BaCa6Mg6 (Immm, No. 71) / PBEsol with the coupling to phonons / Sommerfeld coefficient: 42.42 mJ/(mol K²)
Fe2Co3Al (Cmmm, No. 65) / DFT (r2SCAN) / incompressibility: 205 GPa
cubic CaZrF6 / DFT (r2SCAN) / ΔH_f: -4.1 eV per atom
SrCu9Zn2 (I4_1/amd, No. 141) / Meep, on r2SCAN / 365 nm extinction ratio as a wire-grid polarizer: 21.0 dB / wire-grid polarizer transmittance at 365 nm: 66 %
V8Ni (I4/mmm, No. 139), (310) slab, ISPIN = 1 / DFT (r2SCAN) / E_surf: 2.9 J/m^2
BaRuB (P4/nmm) / vdW-DF3-opt2 / largest local moment: 0.07 Bohr magnetons / magnetization: 0.07 T / spin polarization ratio at the Fermi energy (absolute value): 11 %
Cu2MgSiTe4 (I-42m), temperature: 300, bands: hse06, carriers: electrons, doping: 19 / perturbation theory (r2SCAN) / optical dielectric constant (AMSET input): 9.3
CdSiP2 chalcopyrite, temperature: 300 / hybrid DFT (HSE06) / c-axis lattice thermal conductivity at 300 K from the Boltzmann transport equation with HSE06: 12.78 W/(m·K) [expt.: thermal conductivity = 13.6 W/(m K) (295 K)]
InGaO2 (Ima2, No. 46), (110) slab / DFT (r2SCAN) / E_surf: 0.5 J/m^2
K2NiO2 (I4/mmm, No. 139), temperature: 300, grain: 1 / r2SCAN+U (remark: without scattering by spins) / lattice thermal conductivity along the most conductive direction at 300 K (BTE, r2SCAN+U): 4.79 W/(m·K) / κ_l,avg (300 K, isotopically pure, BTE, r²SCAN+U): 3.82 W/(m·K) / κ_L along a at 300 K (BTE, r2SCAN+U): 3.27 W/(m·K) / lattice thermal conductivity along the b axis at 300 K (BTE, r2SCAN+U): 3.27 W/(m·K) / c-axis lattice thermal conductivity at 300 K from the Boltzmann transport equation with r2SCAN+U: 4.79 W/(m·K)
MgSc2O4 (Fd-3m, No. 227) / DFT (r2SCAN) / incompressibility: 156 GPa
BeGeAsP (Cc, No. 9) / strained cells' levels (r2SCAN, without spin-orbit coupling) / CBM deformation potential E_def: 1.2 eV
MnGa2 (P4/mmm, No. 123) / r2SCAN+rVV10, with independent particles / extinction coefficient k of the film at 365 nm: 2.68 / optical constant n of the film at a wavelength of 365 nm: 2.79
GaAlN2 (P3m1, No. 156) / r2SCAN+rVV10 / ρ_calc: 4.77 g cm⁻³ / E_compound − E_competing phases: 8 meV per atom / atomization energy per atom: 5.28 eV per atom
W2MoMn3B4 (Amm2) / DFT (r2SCAN) / incompressibility: 266 GPa
Sr3Ga2N4 (Pnna, No. 52) / DFT (r2SCAN) / ΔH_f: -0.8 eV per atom